First-principles data

formula & space group & theory & Eg^dir (evGW₀) [eV] & experiment \\
\hline
Ba(OH)2 & P-3m1 & evGW0 from r2SCAN & 7.06 & - \\
alpha-NaAlO2 & R-3m & evGW0 from r2SCAN & 8.85 & - \\
antiperovskite Ca₃SbN & - & evGW0 from r2SCAN & 1.57 & - \\
tetragonal STO & - & evGW0 from r2SCAN & 4.03 & band gap = 3.2 eV (single crystal, 4.2 K, spectroscopic ellipsometry) \\
epsilon-magnesium hydroxyphosphate & - & evGW0 from r2SCAN & 9.20 & - \\